Computed values

compound & symmetry & system & experiment & method & average volume per atom [Å³/atom] \\
\hline
HfTi3O8 & P2/c & - & - & r2SCAN+rVV10 & 10.4 \\
Zr13Nb3N16 & P-6m2 & - & - & r²SCAN & 11.8 \\
RbPt2Ge2 & Fmmm & - & - & r²SCAN & 24.8 \\
NbSe3Br & P-1 & - & - & r2SCAN+rVV10 & 26.7 \\
W2TeS3 & P63/mmc & - & - & r2SCAN+rVV10 & 20.1 \\
Zr35TiNi11BiN12 & Pmm2 & - & - & r²SCAN & 16.3 \\
HfPO3N & P41 & - & - & r²SCAN & 9.7 \\
ScGa15O24 & R3 & - & - & HSE & 9.8 \\
Pr10H3(SeH)3Se12 & P6_3/m & - & - & r²SCAN & 23.0 \\
lanthanum rhodate & R-3c & nonmagnetic calculation & LaRhO3 (Pnma): volume 12.43 Å³/atom (294 K, diffraction) & HSE & 12.2 \\
Mg30HgZnSe31 & Pm & - & - & r2SCAN+rVV10 & 20.5 \\
ZrSnN2 & P2/m & - & - & HSE & 19.0 \\
Al2CTe & I-42d & - & - & r2SCAN+rVV10 & 18.6 \\
Tl3VO4 & I-43m & - & - & r²SCAN & 19.1 \\
Sc4BiSb3 & Pm-3m & - & - & r2SCAN+rVV10 & 25.6 \\
SmPd6Ge4 & P-6m2 & - & - & r²SCAN & 16.5 \\
Be15PtSe16 & C2/m & - & - & r2SCANh & 16.9 \\
Cu5InSi2Se8 & P1 & - & - & r2SCANh & 21.7 \\
KBa5BiZn3Ge5O21 & P2 & - & - & r²SCAN & 16.6 \\
KScSeS & R3m & - & - & r2SCAN+rVV10 & 24.1 \\
CdZn2S3 & Cc & - & - & r2SCAN+rVV10 & 21.1 \\
Hf2Bi & P6_3/mmc & - & - & GGA-PBEsol & 23.3 \\
NaCaSbTe3 & Cm & - & - & r2SCAN+rVV10 & 31.9 \\
Ta6Nb2PbSnB8 & Imm2 & - & - & r²SCAN & 13.1 \\
TcPt3 & Pm-3m & - & - & r²SCAN & 15.3 \\
K2TlGaTe4 & I-42m & - & - & r2SCAN+rVV10 & 33.0 \\
Zr4Co2C & Fd-3m & - & - & r²SCAN & 16.5 \\
Hf2Ti9SbO24 & P1 & - & - & HSE & 10.7 \\
GeNb2O6 & C2/c & - & - & GGA-PBEsol & 12.7 \\
La4Ir9B2 & P-3m1 & - & - & r2SCAN+rVV10 & 16.9 \\
CaB2 & P6/mmm & - & - & r2SCAN+rVV10 & 12.1 \\
NdOCl & P4/nmm & - & volume 18.25 Å³/atom (diffraction) & r2SCAN0 & 18.5 \\